formula & space group & case & functional & remark & result & experiment \\
\hline
orthorhombic WNbSi$_{2}$ & Pmc2$_{1}$ & - & DFT-PBEsol & doubtful: it includes the strain energy of another functional's geometry & ΔH$_{f}$ -0.32 eV per atom & - \\
rhombohedral GeSb$_{2}$Se$_{2}$Te$_{2}$ & R-3m & - & DFT-PBE & without LO-TO splitting & highest phonon wavenumber at q = 0 (without LO–TO splitting) 163 1/cm & - \\
tetragonal ordered W$_{0.5}$Mo$_{0.5}$O$_{3}$ & I4/mmm & - & DFT-PBEsol & doubtful: the gap is so narrow that the bands may be inverted & average electron effective mass 0.21 mₑ & - \\
wurtzite BeTe & P63mc & - & MACE-MPA-0 (machine-learned potential) & - & atomic volume 23.4 Å^3/atom & - \\
trigonal AlWCAs & P3m1 & - & DFT (LDA) & - & calculated E$_{gap}$ 0.00 eV & - \\
monoclinic SiCO$_{4}$ & P2$_{1}$ & - & DFT-PBEsol & - & lattice parameter a 4.478 Å; unit-cell parameter b 4.269 Å; c 6.211 Å; density ρ 2.912 g/cm^3; average nearest-neighbor distance 1.457 Å; β angle of the conventional unit cell 90.23 degrees & - \\
Zr4TiO10 & Immm & - & DFT-PBEsol & - & calculated E$_{gap}$ 1.88 eV & Zr0.8Ti0.2O2 (alloy, tetragonal, P42/nmc): band gap = 3.68 eV (film, photocurrent spectroscopy) \\
trigonal AlBN$_{2}$ & P3m1 & +1.5% biaxial strain in the (0001) plane & PET-MAD-S 1.6 (machine-learned potential) & - & ΔE vs. the undeformed cell 6.745 meV/atom; mean in-plane stress σ$_{∥}$ (positive = tensile) 8.315 GPa & - \\
CuGaSSe & Cc & +1.5% biaxial strain in the (001) plane & DFT-PBE & - & atomic volume 21.1 Å^3/atom & - \\
hexagonal ZrSi & P6$_{3}$/mmc & - & PET-MAD-S 1.6 (machine-learned potential) & - & atomic volume 24.8 Å^3/atom & ZrSi (Cmcm): volume = 17.49 Å³/atom (diffraction) \\
hexagonal ordered Ta$_{0.5}$Nb$_{0.5}$C & P-6 & - & DFT-r2SCAN & - & ΔH$_{f}$ -0.19 eV per atom & - \\
rhombohedral ZrSSe & R3m & - & DFT-PBE & - & density ρ 4.412 g/cm^3; average nearest-neighbor distance 2.616 Å; lattice parameter a 7.556 Å; c 18.47 Å; average distance from the Zr site to its 6 nearest neighbors 2.642 Å & - \\